First-principles data

Crystal; Symmetry; Case; Theory; Remark; Result; experiment
Ba₂RuMnBi₄; I4̄m2, no. 119; -; PBE; doubtful; atomic volume 31.2 Å³/atom; -
Si₃CSn₂; P3m1, no. 156; biaxially strained by +4.5% in the (0001) plane; r2SCAN; -; "strain energy E_s 44.98 meV atom⁻¹; mean biaxial stress (tension positive) 7.085 GPa"; -
TiIrSi4; R-3m; -; PBE; -; heat of formation -0.36 eV atom⁻¹; -
baddeleyite-type HfO₂; -; -; PBEsol; -; atomic volume 11.3 Å³/atom; volume 11.53 Å³/atom (diffraction)
TaCuAl; Amm2, no. 38; P = 6 GPa; AM05; -; near-Fermi-level density of states (DOS, window half-width ≈ 0.4 eV) 0.561 states/eV per atom; -
Sn2S3Se; P3m1; +0.75% biaxial strain in the (0001) plane; rev-vdW-DF2; -; atomic volume 24.0 Å³/atom; -
KNa₂AuO₂; I4mm, no. 107; -; HSE06; doubtful: the step to a band edge, which was taken from another method's bands, may not hold here; calculated bandgap 3.32 eV; -
L12 Pt3Ag; Pm-3m; +1.5% biaxial strain in the (110) plane, other dimensions held; WC; -; calculated bandgap 0.00 eV; -